DFT results

PbGe (F-43m), -0.8% uniaxial strain along [111] by PET-OMAD-S (machine-learned potential) -> average volume per atom 32 Å^3/atom
WReSe4 (P-6m2), at 2 GPa by PBE+D3(BJ) -> average volume per atom 19 Å^3/atom
SnSi3C2Ge2 (P3m1) by PET-OMat-S (machine-learned potential) -> average volume per atom 17 Å^3/atom
L11 NiCu, at 1.5 GPa by EAM (force field) -> average volume per atom 11 Å^3/atom
Pb2SnTi3O9 (P4/mmm) by SevenNet-l3i5 (machine-learned potential) -> average volume per atom 12 Å^3/atom
In3AlP2As2 (Cm) by LDA -> average volume per atom 25 Å^3/atom
Sn3PtS6Se2 (Cm) by PBE+D3(BJ) -> average volume per atom 22 Å^3/atom
argutite (GeO2), started as Pnnm by PBE+D3(BJ) -> average volume per atom 10 Å^3/atom [experiment: volume = 9.20 Å³/atom (diffraction)]
Sc3GaN4 (R-3m) by SevenNet-0 (machine-learned potential) -> average volume per atom 11 Å^3/atom
Li2CuSb (F-43m) by PBEsol -> average volume per atom 15 Å^3/atom
Mn3Ge (P6_3/mmc), +1.2% biaxial strain in the (10-10) plane by PET-OMat-S (machine-learned potential) -> average volume per atom 12 Å^3/atom
Sc2O2S (P63/mmc), +1.5% uniaxial strain along [1-100] by PET-OMAD-S (machine-learned potential) -> average volume per atom 13 Å^3/atom [experiment: unstrained Sc2O2S (P63/mmc): volume = 13.43 Å³/atom (diffraction)]
LuTaO4 (P2/c) by PET-OMAD-S (machine-learned potential) -> average volume per atom 12 Å^3/atom [experiment: volume = 11.92 Å³/atom (diffraction)]
Co2InSb (C2/m), -1.5% biaxial strain in the (100) plane by PBEsol -> average volume per atom 16 Å^3/atom
P4SeS5 (Cm), at 0.5 GPa by LDA -> average volume per atom 18 Å^3/atom
Sn2CSi5 (Cmm2) by PBE -> average volume per atom 21 Å^3/atom
TiMoCN (R3m) by PBEsol -> average volume per atom 10 Å^3/atom
SiO2 (Fd-3m), +1% biaxial strain in the (110) plane by PW91 -> average volume per atom 18 Å^3/atom [experiment: unstrained SiO2 (Fd-3m): volume = 15.04 Å³/atom (diffraction)]
AgCuPdSn (Pm), -1.2% biaxial strain in the (100) plane by SevenNet-0 (machine-learned potential) -> average volume per atom 17 Å^3/atom
Tl2TeCl6 (Fm-3m) by SevenNet-0 (machine-learned potential) -> average volume per atom 31 Å^3/atom [experiment: volume = 28.68 Å³/atom (diffraction)]
SrCaZr2O6 (P4/mmm) by CHGNet 0.3.0 (machine-learned potential) -> average volume per atom 15 Å^3/atom
B2 TiCo by SevenNet-l3i5 (machine-learned potential) -> average volume per atom 13 Å^3/atom
cubic CoGe, at 5 GPa by r2SCAN -> average volume per atom 12 Å^3/atom
BaPbSn2O6 (P4/mmm), +0.8% uniaxial strain along [110] by r2SCAN -> average volume per atom 14 Å^3/atom
ZrTi2N2O (I4mm), +1% biaxial strain in the (100) plane by PBEsol -> average volume per atom 10 Å^3/atom
Ge3P4 (Fd-3m) by PBEsol -> average volume per atom 19 Å^3/atom
cotunnite-type CaF2 by r2SCAN -> average volume per atom 12 Å^3/atom [experiment: CaF2 (Fm-3m): volume = 13.59 Å³/atom (diffraction)]
GaAl4Sb5 (Cm) by PBE -> average volume per atom 30 Å^3/atom
ZrTiMn (Imma) by PBE -> average volume per atom 16 Å^3/atom
Ga3Al3As5Sb (P3m1) by PBE -> average volume per atom 25 Å^3/atom
AgCu2Au (P3m1), +1.2% biaxial strain in the (10-10) plane by PET-MAD-S 1.6 (machine-learned potential) -> average volume per atom 15 Å^3/atom
Al2SeS (Cm) by PBE+D3(BJ) -> average volume per atom 23 Å^3/atom